DFT results

- Mo2ReS5Se in P3m1: PBE+D3(BJ) net moment 0.06 μB per atom
- Nb3ZrO8 in Cmmm, +3.6% biaxial strain in the (010) plane, other dimensions held: DFT (PBEsol) energy relative to the unstrained cell 50.30 meV/atom, mean in-plane stress, positive in tension 20.22 GPa
- Nb in Fm-3m: WC volume 18.1 Å³ per atom [experiment: Nb (Im-3m): volume 18.07 Å³/atom (diffraction)]
- HfSi2N4 in I-42d: GFN1-xTB (tight binding) (remark: doubtful: it relaxed to a cell whose proportions differ from the given one's by over 8%) volume 11.6 Å³ per atom